First-principles data

Crystal, Space group, System, Functional, net spin moment [μB/atom], observed
cubic BaFeO3, Pm-3m, +2.4% biaxial strain in the (111) plane, HISS, 0.80, "unstrained BaFeO3 (cubic perovskite, Pm-3m): saturation moment per atom 0.7 μB (powder, in a saturating field, magnetisation)"
TiAu2, "I4/mmm, #139", "(100) biaxial strain, ε = -2.4%", AM05, 0.07, -